Simulation summary

When SSr (Fm-3m) is measured, the smallest direct gap is 4.83 eV (NaCl type, single crystal, 2 K, direct gap at X point).
Task: estimate the GW (G₀W₀@LDA) result for rock-salt SSr.
Answer: calculated smallest direct gap 4.655 eV

Q: What does r2SCAN meta-GGA give for CaC2-II (C2/c) (remark: doubtful: it includes the strain energy of another functional's geometry)?
A: The energy relative to the I4/mmm structure is -4.00 meV/atom.

Task: estimate the DFT-LDA result for B4 MgO (ε_biax = +1% in the (11-20) plane).
Answer: hole mass (harmonic mean over directions) 0.994 m_e

Experiment gives unstrained MnO2 (P42/mnm) a volume of 9.25 Å³/atom (diffraction).
Task: estimate the PET-OMat-S (machine-learned potential) result for β-MnO2 (P42/mnm, tetragonal) (ε_biax = -1% in the (001) plane).
Answer: volume 10 Å³ per atom

Q: What does r2SCAN meta-GGA give for tetragonal Ba2O9Sn3Sr (P4/mmm, tetragonal)?
A: The volume is 14 Å³ per atom.

As measured, Na2O (fluorite, Fm-3m) has a density of 2.39 g/cm³ (X-ray).
Task: estimate the DFT (PBEsol) result for cubic Na2O (Pn-3m, cubic).
Answer: density 1.650 g/cm³, mean distance to the nearest neighbour 2.164 Å, lattice constant a 4.997 Å and mean distance from the Na site to its 2 nearest neighbours 2.164 Å

Q: What does r2SCAN meta-GGA give for rhombohedral CMoNZr (R3m, rhombohedral)?
A: The volume is 11 Å³ per atom.

Q: What does SevenNet-l3i5+D3(BJ) (machine-learned potential) give for monoclinic Al2B3GaN6 (Cm, monoclinic)?
A: The formation energy is -0.9 eV per atom.